DFT results

Compound & Symmetry & Case & Functional & Remark & Result & experiment \\
\hline
anatase TiO2 & I41/amd & +1.5% uniaxial strain along [100], other dimensions held & DD-PBE0 & - & calculated band gap Eg 3.5 eV & unstrained TiO2 (anatase, I41/amd): band gap = 3.2 eV \\
Ag2In2S3Se & C2 & - & HSE06 & - & heat of formation -0.6 eV per atom & - \\
NaAgTe & F-43m & - & HSE06 & - & calculated band gap Eg 1.4 eV & - \\
SrPbO3 & I4/mcm & - & HSE06 & - & mean atomic volume 15 Å³ per atom & SrPbO3 (Pnma): volume = 14.54 Å³/atom (diffraction) \\
AlAs2In2Sb & P3m1 & fixed In2AlP2Sb cell & HSE06 & - & calculated band gap Eg 0.4 eV & - \\
CdMg2Se4Zn & Cm & under biaxial strain of +3% in the (010) plane & HSE06 & - & calculated band gap Eg 2.2 eV & - \\
AuInMg & F-43m & - & SevenNet-l3i5 (machine-learned potential) & without LO-TO splitting & ω_max(Γ) 178 cm^-1 & - \\
GaIrRuV & F-43m & at p = 4.5 GPa & PBEsol & - & calculated band gap Eg 0.0 eV & - \\
MnO6SnSr2 & I4/m & +2.4% (001) biaxial strain, out-of-plane dimension fixed & r2SCAN+rVV10 & - & net spin moment 0.3 Bohr magnetons per atom & - \\
AgAlHfPd & F-43m & at p = 5 GPa & HSE06 & - & mean atomic volume 16 Å³ per atom & - \\
Mn4S3Se & Cm & - & PET-OMat-S (machine-learned potential) & not the ground state & Hill-averaged shear modulus GH 19.30 GPa; isotropic Young's modulus in the Voigt–Reuss–Hill (VRH) scheme 51.53 GPa; Poisson's ratio (Voigt–Reuss–Hill average) 0.335; longitudinal wave speed cL in a polycrystal 4.714 km/s; polycrystalline shear wave velocity 2.346 km/s; Debye temperature from elastic wave velocities 274.1 K & - \\
CaO6Sc2Zr & R3 & shear strain of +3.6% between the [11-20] and [0001] directions & r2SCAN & - & E(ε) − E(0) 3.778 meV/atom; stress in shear 2.685 GPa & - \\
Mg5S2SeTe2 & Imm2 & - & PBEsol+D3(BJ) & - & hole eff. mass (directional harmonic avg.) 0.515 m_e; ΔE_mix vs. Imm2 Mg5Se3Te2 and Imm2 Mg5S3Te2 1.752 meV/atom & - \\
AlCo4Ti & F-43m & - & rev-vdW-DF2 & - & calculated band gap Eg 0.0 eV & - \\
AuRu & P-3m1 & - & r2SCAN+SOC & - & calculated band gap Eg 0.0 eV & - \\
PbHg4Te5 & Imm2 & - & r2SCAN & - & calculated band gap Eg 0.8 eV & - \\
Pd3CuNi2In6 & R-3 & on the lattice of Pd3CuAu2In6 & r2SCAN & - & calculated band gap Eg 0.0 eV & - \\
BGaTa & P21/m & - & r2SCAN & - & electronic DOS in a window of about ±0.4 eV centered on the Fermi energy 0.318 states/eV per atom; largest normal-mode wavenumber at the simulation cell's Brillouin-zone center 867.5 cm^-1 & - \\
MgYNO & Pmc21 & - & SevenNet-0 (machine-learned potential) & without LO-TO splitting & ω_max(Γ) 498 cm^-1 & - \\
CrNZr2 & R-3m & - & PBEsol+SOC & - & electronic DOS in a window of about ±0.2 eV centered on the Fermi energy 1.084 states/eV per atom; maximum local spin moment 3.195 Bohr magnetons; largest orbital moment magnitude on any atom 0.028 Bohr magnetons & - \\
MnPrSi & P4/nmm & - & PBEsol+DMFT & - & largest long-lived d-shell local moment in the paramagnetic state 1.808 Bohr magnetons; highest instantaneous on-site magnetic moment of the d electrons 2.566 Bohr magnetons; quasiparticle mass enhancement factor m*/mb 3.202 & - \\
TaN & P63/mmc & - & r2SCAN+rVV10 & - & electronic DOS in a window of about ±0.4 eV centered on the Fermi energy 0.164 states/eV per atom & - \\
Sn3PtS7Te & R3m & - & rev-vdW-DF2 & - & mean atomic volume 25 Å³ per atom & - \\
Cr4Ru & I4/m & under biaxial strain of -1% in the (001) plane & rVV10 & - & electronic DOS in a window of about ±0.2 eV centered on the Fermi energy 1.171 states/eV per atom & - \\